According to DFT (r2SCAN), the (101) surface of SrCuGe [Pnma] has a work function Φ of 2.20 eV.

At the r2SCAN+rVV10 level, the (211) surface of Al2Ru4SnZn [P4/mmm] shows a surface energy of 2.55 J/m^2.

At the DFT (r2SCAN) level, O2Sb3Ti4 [P4/mmm] shows a total magnetic moment per atom of 0.00 μB/atom.

According to RPBE, the (100) surface of ordered IrSn2Ge0.5Si0.5 [P21] (remark: on (100), next to Sn) has an Ea(CH4(g) dissociative adsorption, RPBE) of 2.31 eV, a transition-state energy ETS for dissociative adsorption of CH4 with the RPBE functional of 2.31 eV and a RPBE energy of CH4 fragments coadsorbed on neighboring sites of 1.02 eV.

At the DFT (r2SCAN) level, the (010) surface of GeMgNa2O4 [Pc] (remark: on (010), nearest to Mg and O) shows an energy barrier for H2 dissociation from the molecularly adsorbed state (r²SCAN) of 0.42 eV, a r²SCAN barrier height Eb for dissociative chemisorption of gaseous H2 of 0.28 eV, a r2SCAN dissociative adsorption energy of H2 (adjacent fragments) of 0.18 eV and a r2SCAN TS energy for H2 dissociation relative to the gas-phase molecule and clean surface of 0.28 eV.

At the DFT (r2SCAN) level, KSnAs [P63mc] shows an atomic volume of 31.6 A^3/atom. As measured, it has a volume of 31.13 Å³/atom (diffraction).

At the DFT (r2SCAN) level, Al4Ge3O12 [P2/m] shows an atomic volume of 9.7 A^3/atom.

According to r2SCAN+rVV10, Lu14Te18Zr [P-1] has a maximum on-site magnetic moment of 0.53 Bohr magnetons, a saturation magnetization of 0.00 T, an absolute spin polarisation at the Fermi level of 0.00 % and an energy gain of the FM state over the most stable alternative spin configuration of -7 meV per magnetic atom.

At the DFT (r2SCAN) level, CMgTa2 [P-3m1] shows a formation energy of -0.43 eV atom⁻¹.

According to DFT (r2SCAN), Ca5Ta4O15 [P-3m1] has a density ρ of 6.33 g/cm^3 and a cohesive energy per atom of 6.78 eV atom⁻¹.

At the DFT (r2SCAN) level, CaCsDySe3 [P21/c] (remark: 4f moments left out) shows a total magnetic moment per atom of 0.00 μB/atom.

According to DFT (r2SCAN), the (010) surface of Ba5O9 [C2/m] has a surface energy of 0.48 J/m^2.

According to DFT (r2SCAN), CaMgS2 [I41/amd] has a calculated smallest direct gap of 3.37 eV.

At the HSEsol level, Mg2CdH6 [P42/mnm] shows a calculated band gap of 3.31 eV.

At the TASK level, Dy2O3 [R-3c] (remark: 4f levels left out) shows a calculated difference between the minimum direct gap and the fundamental gap with the TASK functional of 0.16 eV.

According to r2SCAN+rVV10, CsN30Y30 [C2/m] has a calculated band gap of 0.00 eV.

At the DD-r2SCANH with spin-orbit coupling level, PbS4Tl2Zr [C2/c] shows a calculated band gap of 1.38 eV.

At the DFT (r2SCAN) level, GaPt6U [P4/mmm] shows an atomic volume of 16.4 A^3/atom.

According to PET-MAD, on structures that it relaxed and DFT didn't, the (010) surface of CoI3IrN4 [Cmmm] (remark: on (010), next to Co) has a MLIP activation barrier Ea for H2 dissociation from the gas phase at MLIP-optimized geometries of 0.67 eV, a dissociation barrier of adsorbed H2 (MLIP, on MLIP-relaxed structures) of 0.73 eV, a transition-state energy for H2 dissociation (MLIP energies and geometries) of 0.67 eV and a MLIP energy of adjacent coadsorbed H2 fragments (MLIP-relaxed structures) of 0.42 eV.

According to vdW-DF3-opt2, 3R-S2Ta [R3m] has a total magnetic moment per atom of 0.00 μB/atom.

At the DFT (r2SCAN) level, C3Mo2Tc2 [P-6m2] shows a density ρ of 9.35 g/cm^3, a ΔE vs. competing phases of 12 meV/atom, a cohesive energy per atom of 6.78 eV atom⁻¹ and an electronic DOS g(EF) of 0.25 per eV per atom.

At the r2SCAN+D4 level, GeTe [Pca21] shows a formation energy of -0.01 eV atom⁻¹. Experiment gives GeTe (R3m) a formation enthalpy of -32.64 kJ/mol (298 K).

According to DFT (r2SCAN), the (10-10) surface of Li3N [P63/m] has a surface energy of 0.57 J/m^2.

At the DFT (PBEsol) level, RbWO3 [Pm-3m] shows an elastic shear modulus of 139 GPa and a Young's modulus of 344 GPa.